Volume: calculated and measured

NbF5 (C2/m)
- calculated, DFT (r2SCAN): 14.37 Å³/atom
- calculated, PET-OMat (a learned potential that was trained on PBE), at its own relaxed structure and not DFT's: 17.09 Å³/atom
- calculated, optB88-vdW: 14.06 Å³/atom
- calculated, DFT (LDA): 12.78 Å³/atom
- calculated, OFR2: 14.04 Å³/atom
- experiment: 14.72 Å³/atom (diffraction)

tetragonal CsO2 (I4/mmm)
- calculated, DFT (LDA): 20.58 Å³/atom
- calculated, DFT-PBEsol: 22.25 Å³/atom
- calculated, DFT-PBE: 24.4 Å³/atom
- calculated, DFT (r2SCAN): 23.08 Å³/atom
- calculated, hybrid DFT (HSE06): 24.49 Å³/atom
- experiment: 24.55 Å³/atom (diffraction)

C7H6ClNO5 (P21)
- calculated, r2SCAN+rVV10: 9.78 Å³/atom
- experiment: 10.40 Å³/atom (120 K, diffraction)

Sr5Al2F16 (Ccce)
- calculated, DFT (r2SCAN): 14.25 Å³/atom
- calculated, r2SCAN+rVV10: 14.04 Å³/atom
- experiment: 14.28 Å³/atom (diffraction)

CePd2Al2 (P4/nmm)
- calculated, DFT (r2SCAN): 19.27 Å³/atom
- experiment: 19.09 Å³/atom (293 K, diffraction)

PrFe2Si2 (I4/mmm)
- calculated, DFT-PBE: 15.99 Å³/atom
- calculated, DFT (r2SCAN): 16.76 Å³/atom
- calculated, PET-OMat-S (machine-learned potential): 15.94 Å³/atom
- calculated, DFT-PBEsol: 14.76 Å³/atom
- experiment: 16.21 Å³/atom (diffraction)

C5H4MgN2O5 (P21)
- calculated, r2SCAN+rVV10: 9.75 Å³/atom
- experiment: 10.06 Å³/atom (293 K, diffraction)

La5Ti4O15 (P-3c1)
- calculated, DFT (r2SCAN): 12.26 Å³/atom
- experiment: 12.33 Å³/atom (293 K, diffraction)

CsVBr3 (P63/mmc)
- calculated, DFT (r2SCAN): 32.1 Å³/atom
- calculated, DFT (LDA): 27.95 Å³/atom
- calculated, hybrid DFT (HSE06): 33.35 Å³/atom
- calculated, DFT-PBEsol: 30.75 Å³/atom
- calculated, DFT-PBE: 33.21 Å³/atom
- experiment: 31.36 Å³/atom (diffraction)

Na2Te2O5 (C2/c)
- calculated, hybrid DFT (HSE06): 15.66 Å³/atom
- calculated, r2SCAN+rVV10: 14.72 Å³/atom
- calculated, DFT (r2SCAN): 15.19 Å³/atom
- experiment: 15.02 Å³/atom (diffraction)

Cd4Te3O11(TeO3) (P-1)
- calculated, hybrid DFT (HSE06): 13.62 Å³/atom
- calculated, DFT (r2SCAN): 13.55 Å³/atom
- experiment: 13.46 Å³/atom (diffraction)

Ag2H3C6O4SCl (P21/c)
- calculated, r2SCAN+rVV10: 12.02 Å³/atom
- experiment: 12.55 Å³/atom (295 K, diffraction)

C2H2ClN3 (Pca21)
- calculated, r2SCAN+rVV10: 11.65 Å³/atom
- experiment: 12.58 Å³/atom (296 K, diffraction)

LiSrB9O15 (R3c)
- calculated, DFT (r2SCAN): 11.03 Å³/atom
- experiment: 10.98 Å³/atom (diffraction)

Ba3P4O13 (P-1)
- calculated, DFT (r2SCAN): 15.2 Å³/atom
- experiment: 15.02 Å³/atom (293 K, diffraction)

NaPb (I41/acd)
- calculated, DFT (r2SCAN): 31.26 Å³/atom
- experiment: 31.04 Å³/atom (diffraction)